DFT results

LuTa3O9 (Pnma), at 600 K; r²SCAN; phonon frequency below which 50% of the heat is carried: 65 cm^-1; phonon frequency below which 90% of the heat is carried: 288 cm^-1
α-AlLiO₂, T = 300 K; r²SCAN; phononic part of the thermal conductivity for heat flow along the crystallographic a axis: 30 W m-1 K-1; b-direction phonon thermal conductivity k_ph: 30 W m-1 K-1; phonon thermal conductivity parallel to c: 11 W m-1 K-1; vs lab value: AlLiO2 (P41212): thermal conductivity = 13.5 W/(m K) (300 K, experimental value quoted from Ortiz et al.)
orthorhombic CuRb₂Cl₄ (Cmce); r²SCAN+rVV10; average volume per atom: 27.5 A^3/atom; vs lab value: volume = 28.70 Å³/atom (diffraction)
monoclinic AgYTeSe (P2₁); r²SCAN+rVV10 and r²SCAN (remark: signs depend on the cell's orientation); piezoelectric charge coefficient d34: 6.2 pC/N; piezoelectric charge coefficient d36: 0.0 pC/N
orthorhombic AgYSrTe₂S (Cmcm), T = 300 K; r²SCAN+rVV10; percentage ratio of third-order to harmonic forces under classical thermal sampling: 21; four-phonon scattering as a percentage of all scattering of heat-carrying phonons: 8; percentage of κ_lat carried by phonon coherences: 7
cubic TiCoSr₂O₆ (Fm3̄m); r²SCAN+U and HSE06; low-frequency dielectric constant: 57.6
monoclinic V₂MnSe₂S₂ (C2/m); r²SCAN; distance between the nearest vanadium and selenium atoms: 2.47 angstrom; distance between the nearest vanadium and sulfur atoms: 2.51 angstrom; distance between the nearest manganese and sulfur atoms: 2.61 angstrom
orthorhombic Cd₃HgO₄ (Pmn2₁), T = 300 K; r²SCAN; phononic part of the thermal conductivity for heat flow along the crystallographic a axis: 1.6 W m-1 K-1; b-direction phonon thermal conductivity k_ph: 1.5 W m-1 K-1; phonon thermal conductivity parallel to c: 2.3 W m-1 K-1
triclinic Al₁₇O₂₁N₃ (P1), conduction electrons; r²SCAN + spin-orbit coupling; 900 K Seebeck coefficient when doped to 1e+18 carriers per cubic centimeter: -516 μV K⁻¹; 900 K Seebeck coefficient when doped to 1e+19 carriers per cubic centimeter: -320 μV K⁻¹; 900 K Seebeck coefficient when doped to 1e+20 carriers per cubic centimeter: -142 μV K⁻¹
monoclinic Gd₅O₁₀Se₂Br₃ (C2/m); r²SCAN and HSE06; highest LO frequency of the IR-active modes: 918 cm^-1
monoclinic TaLi₅O₅ (C2/c), conduction electrons; HSE06 + spin-orbit coupling; 300 K Seebeck coefficient when doped to 1e+18 carriers per cubic centimeter: -457 μV K⁻¹; 300 K Seebeck coefficient when doped to 1e+19 carriers per cubic centimeter: -262 μV K⁻¹; 300 K Seebeck coefficient when doped to 1e+20 carriers per cubic centimeter: -98 μV K⁻¹; 300 K Seebeck coefficient when doped to 1e+21 carriers per cubic centimeter: -22 μV K⁻¹
monoclinic SnPtS₄ (C2/m), T = 600 K; r²SCAN+rVV10; percentage ratio of third-order to harmonic forces under classical thermal sampling: 20; four-phonon scattering as a percentage of all scattering of heat-carrying phonons: 9; percentage of κ_lat carried by phonon coherences: 1